Task: estimate the r2SCAN result for chalcopyrite BeSiAs₂.
Answer: density 4.09 g/cm³, energy above competing phases -116 meV/atom and cohesive energy 3.84 eV/atom

When InSe (P63/mmc) is measured, the band gap is 1.34 eV (as the energy of the lowest free exciton, at 17 K, by optical absorption, on a single crystal).
Q: What does HSE06 give for beta-InSe?
A: The computed band gap is 1.07 eV.

Q: What does r2SCAN give for hexagonal PrRh₆Ge₄ (space group P-6m2)?
A: The volume is 15.7 Å³/atom.

Q: What does r2SCAN give for orthorhombic BaY₂MgO₅ (space group Pnma) (temperature: 300)?
A: The lattice thermal conductivity along c at 300 K by the Boltzmann equation in r2SCAN is 3.91 W/(m K).

Task: estimate the AMSET without the carriers' screening of phonons (r2SCAN's bands fitted to HSE06's, with spin-orbit coupling) result for wurtzstannite Cu₂HgGeS₄ (temperature: 300, bands: hse06, carriers: holes, doping: 19).
Answer: Seebeck coefficient with 10¹⁹ holes per cm³ at 300 K by AMSET 356 μV/K

Q: What does PBEsol give for ZnMoO4 (space group P2/c) (temperature: 300)?
A: The lattice thermal conductivity along c at 300 K by the Boltzmann equation in PBEsol is 5.22 W/(m K).

Task: estimate the r2SCAN result for CaBi2Ta2O9 (space group Cmc21).
Answer: shear modulus 67 GPa and Young's modulus 159 GPa

Q: What does r2SCAN give for the cubic Ti₂WPd (110) surface (space group Fm-3m)?
A: The surface energy is 2.43 J/m2.

Task: estimate the r2SCAN result for Hf2TaSi2 (space group P4/mbm).
Answer: net magnetic moment 0.00 μB/atom

Task: estimate the r2SCAN result for hexagonal Hf₆FeGa₂ (space group P-62m).
Answer: shear modulus 58 GPa and Young's modulus 150 GPa

Task: estimate the HSE06 result for orthorhombic GaVO₄ (space group Cmcm).
Answer: computed least direct gap 4.99 eV, density 4.44 g/cm³ and energy above competing phases 32 meV/atom

Task: estimate the rev-vdW-DF2 result for LiAuS (space group Fddd).
Answer: net magnetic moment 0.00 μB/atom